DFT results

[r2SCAN+rVV10] Ta3Mn3Ir3AlTl2 (Imm2): mean atomic volume = 15.1 Å^3/atom
[HSE06] ordered Mg0.25Cd0.25Zn0.5S (P-42m, tetragonal), (001) in-plane biaxial strain of -1%: mean atomic volume = 21.8 Å^3/atom
[PBEsol] TiCu2Al (F-43m, cubic): mean atomic volume = 13.3 Å^3/atom [lab value: TiCu2Al (Fm-3m): volume = 13.66 Å³/atom (diffraction)]
[PBEsol] Sc2Te3 (scandium(III) telluride) (R-3, rhombohedral): mean atomic volume = 28.9 Å^3/atom [lab value: Sc2Te3 (Fddd): volume = 29.41 Å³/atom (298 K, diffraction)]
[r2SCAN-L] Ru2CuAl (P4/mmm, tetragonal): mean atomic volume = 13.1 Å^3/atom
[BLYP] CaSc2ZrO6 (R-3, rhombohedral): mean atomic volume = 14.8 Å^3/atom
[PBEsol] FeBe3 (P4/mmm, tetragonal) (remark: not the ground state): mean atomic volume = 8.3 Å^3/atom
[optB88-vdW] TaTiMo2 (C2/m, monoclinic): mean atomic volume = 16.5 Å^3/atom
[WC] SnS2 (tin disulfide) (P2_1, monoclinic): mean atomic volume = 27.1 Å^3/atom
[r2SCAN-L] TiNi4Au (F-43m, cubic): mean atomic volume = 12.5 Å^3/atom
[HSEsol] RePd8 (I4/mmm, tetragonal): mean atomic volume = 14.3 Å^3/atom
[r2SCAN] ordered Hf0.5Ti0.5Sn2 (I422, tetragonal): mean atomic volume = 24.6 Å^3/atom
[r2SCAN+rVV10+SOC] CuHg2GaSe2S2 (P1, triclinic): mean atomic volume = 23.1 Å^3/atom
[r2SCAN] hexagonal-diamond germanium, initially hexagonal diamond: mean atomic volume = 22.8 Å^3/atom [lab value: Ge (Fd-3m): volume = 22.63 Å³/atom (diffraction)]
[r2SCAN] rock-salt CaO (Fm-3m), -2% biaxial strain in the (110) plane: mean atomic volume = 13.5 Å^3/atom [lab value: unstrained CaO (Fm-3m): volume = 13.92 Å³/atom (298 K, diffraction)]
[r2SCAN] IrCu2 (C2/m, monoclinic): mean atomic volume = 12.5 Å^3/atom
[r2SCAN+SOC] MgY2Rh2 (Immm, orthorhombic), at 1.5 GPa: mean atomic volume = 20.5 Å^3/atom
[PBEsol] Hf2TaInC (P4/mmm, tetragonal): mean atomic volume = 17.2 Å^3/atom
[GFN1-xTB (tight binding)] TiMoS3Se (P3m1, trigonal) (remark: doubtful: it relaxed to a cell whose proportions differ from the given one's by over 8%): mean atomic volume = 18.1 Å^3/atom
[PBEsol] SrH2GeO2BrCl (Cm, monoclinic): mean atomic volume = 16.3 Å^3/atom
[r2SCAN+D3(BJ)] ordered WReS3.5Se0.5 (P3m1, trigonal): mean atomic volume = 18.1 Å^3/atom
[PET-OMAD-S (machine-learned potential)] BaY (Pmmn, orthorhombic): mean atomic volume = 39.1 Å^3/atom
[vdW-DF3-opt2] RuO4 (ruthenium tetroxide) (I-42m, tetragonal), at 6 GPa: mean atomic volume = 12.3 Å^3/atom
[BEEF-vdW] Au2Sb (Fm-3m): mean atomic volume = 24.6 Å^3/atom
[vdW-DF-C09] Sc3Se2S (Cmcm, orthorhombic): mean atomic volume = 19.2 Å^3/atom
[PET-OMAD-S+D3(BJ) (machine-learned potential)] InGaY2N4 (R3m): mean atomic volume = 15.3 Å^3/atom
[HSE06] BaSr2NiO4 (C2/c, monoclinic), at 2.5 GPa: mean atomic volume = 16.0 Å^3/atom
[PBEsol] La2LuAlO6 (P21/c): mean atomic volume = 12.6 Å^3/atom
[SevenNet-l3i5 (machine-learned potential)] ordered Cs0.5K0.5BeBr3 (Cm, monoclinic), (100) in-plane biaxial strain of -0.75%: mean atomic volume = 34.8 Å^3/atom
[PBEsol] L10 NbIr, (110) in-plane biaxial strain of +1.6%: mean atomic volume = 15.7 Å^3/atom [lab value: unstrained NbIr (P4/mmm): volume = 15.68 Å³/atom (diffraction)]
[HSE06] Pb4SnS4Se (R-3m), +2% biaxial strain in the (0001) plane: mean atomic volume = 27.2 Å^3/atom
[r2SCAN] MoW2AlN4 (P3m1, trigonal): mean atomic volume = 11.4 Å^3/atom